DFT results

According to DFT (r2SCAN), ZnRbP(11-21) surface in #194 has a surface energy of 0.5 J/m².

According to the study of a defect (r2SCAN, against HSE06's band edges), Ag_i in Tm3NdS6 in #11 has a defect's formation energy in mid-gap, under the growth that favours it of 0.90 eV and a mid-gap cost of interstitial Ag from its element of 0.90 eV.

At the RPBE level, the (010) surface of ZrGaGe in Cmcm shows an adsorption energy of O by RPBE of -0.095 eV.

At the DFT (r2SCAN) level, YRh4Ga3 in P4/mmm shows a formation energy of -0.7 eV per atom.

At the DFT (r2SCAN) level, the (10-10) surface of Zr5AlSn3 in P63/mcm shows a surface energy of 1.4 J/m².

According to DFT (r2SCAN), Y4Ge3 in #220 has a calculated band gap of 0.0 eV.

According to DFT (r2SCAN), Sn2PtRhSr(102) surface in #129 has a surface energy of 1.0 J/m².

According to r2SCAN+rVV10, Na2CdF4 in Pbam has a volume of 13 Å³ per atom.

According to DFT (r2SCAN), Al4RhLu2Si2 in #139 has a bulk modulus of 105 GPa.

According to DFT (r2SCAN), Hg3Ca4Sb in #139 has a bulk modulus of 42 GPa.

At the r2SCAN+rVV10 level, HfLiON in #123 shows a density of 8.79 g/cm³, an energy above competing phases of 33 meV/atom and a cohesive energy of 6.40 eV/atom.

According to DFT (r2SCAN), AlLaRaO4 in #19 has a density of 7.03 g/cm³, an energy above competing phases of -13 meV/atom and a cohesive energy of 6.25 eV/atom.

At the DFT (PBEsol) level, Pd9ZnSb2 in P4/mmm shows a volume of 15 Å³ per atom.

According to DFT (r2SCAN), W7Ta24Sb in #69 has a net magnetic moment of 0.0 μB per atom.

At the RPBE level, Sn2Ni2Sm in #11 (slab: large) shows an adsorption energy of H by RPBE of -0.55 eV, an adsorption energy of S by RPBE of -2.05 eV and an adsorption energy of H less that of S by RPBE of 1.50 eV.

According to r2SCAN+rVV10, Tc2MoTi(331) surface in #225 has a surface energy of 3.6 J/m².

According to DFT (r2SCAN), the (011) surface of Ca32HfTi7N32 in P1 has a surface energy of 1.1 J/m².

According to DFT (r2SCAN), GaNb2C MAX phase in #194 has a mean linear thermal expansion at 300 K in the full quasi-harmonic approximation by r2SCAN of 7.1 10⁻⁶/K and a share of the positive part of the expansion at 300 K that modes with a negative Grüneisen parameter cancel, by r2SCAN of 0.00 %.

At the r2SCAN+rVV10 level, InCoHf2(331) surface in #225 shows a surface energy of 1.9 J/m².

According to r2SCAN+rVV10, SrIBr in #62 has a formation energy of -2.1 eV per atom.

According to r2SCAN+rVV10, ScCrC2 in P63/mmc has a bulk modulus of 195 GPa.

At the DFT (r2SCAN) level, interstitial Cu in Hg2SnSiP4 in I-4 (remark: sensitive to the k-mesh, may include the filling of a band) shows a binding energy of one added Cu atom of -1.58 eV.

According to a Pourbaix diagram (r2SCAN, with tabulated energies of ions and oxides), kagome FeSn in P6/mmm (pH: 7) has a driving force to decompose in water at pH 7 and 0 V of 0.52 eV per atom, a share of its atoms other than O and H that dissolve or leave as gas at pH 7 and 0 V of 50 % and a volume of the solids with oxygen that it turns into at pH 7 and 0 V, over its own of 1.0.

At the r2SCAN+U level, CoNa2P2O7 in #113 shows a volume of 13 Å³ per atom.

At the r2SCAN+rVV10 level, GaNiSr2 in #160 shows a shear modulus of 6 GPa and a Young's modulus of 18 GPa.

At the DFT (r2SCAN) level, the (100) surface of La3Co4Si4 in Immm shows a surface energy of 1.3 J/m².

At the r2SCAN+rVV10 level, diamond cubic Sn(110) surface shows a work function of 4.5 eV. Experiment gives Sn (phase not stated) a work function of 4.42 eV (relatively uncertain value, contact potential difference).

At the r2SCAN+U level, MoSc2O6 in #150 shows a formation energy of -3.0 eV per atom.

At the DD-r2SCANH with spin-orbit coupling level, SnGa4Sb2Te in #121 shows a calculated band gap of 0.5 eV.

According to r2SCAN+rVV10, Au2BaS2 in #141 has a volume of 26 Å³ per atom. When it is measured, the volume is 26.10 Å³/atom (293 K, diffraction).

According to DD-RSH-CAM with spin-orbit coupling, Mg5SeS4 in #139 has a calculated excess of the least direct gap over the band gap by DD-RSH-CAM of 0.14 eV.

According to DFT (r2SCAN), V5Si3 in I4/mcm has a shear modulus of 135 GPa and a Young's modulus of 331 GPa. Experimentally, it has a shear modulus of 101 GPa and a Young's modulus of 257 GPa (D8m).